First-principles data

Zn2EuGe2 [I4/mmm], at a pressure of 0.5 GPa by PBE → lattice parameter a 4.267 Å, cell parameter along the c axis 10.92 Å, D_calc 7.150 g/cm^3, average nearest-neighbor distance 2.706 Å, average of the 16 shortest interatomic distances from the Eu site 3.370 Å [lab value: Zn2EuGe2 (I4/mmm) at ambient pressure: a = 4.348, c = 10.589 Å (single crystal, single-crystal X-ray diffraction)]
CdI2, 2D slab by PBE → valence band maximum below the vacuum level 6.41 eV
B2 YMg [Pm-3m] by LDA → volume 25.4 Å³ per atom [lab value: volume = 27.37 Å³/atom (diffraction)]
omeiite (OsAs2) [Pnnm], +1.5% biaxial strain in the (010) plane, other dimensions held by LDA → ΔE vs. the undeformed cell 9.998 meV atom⁻¹, avg. in-plane stress (+ = tension) 6.043 GPa
LiBiZrTiO6 [Cm] by MACE-MPA-0 (machine-learned potential) → volume 15.4 Å³ per atom
Sn2BiBr [Amm2], at 1.5 GPa by LDA (remark: doubtful: it relaxed to a cell whose proportions differ from the given one's by over 8%) → volume 27.5 Å³ per atom
Sn8AgAu [C222] by optB88-vdW → average DOS within approximately ±0.2 eV of the Fermi level 0.489 states/eV per atom
Ag2Au5 [R-3m] by PET-OMAD-S (machine-learned potential) → formation energy per atom -0.02 eV atom⁻¹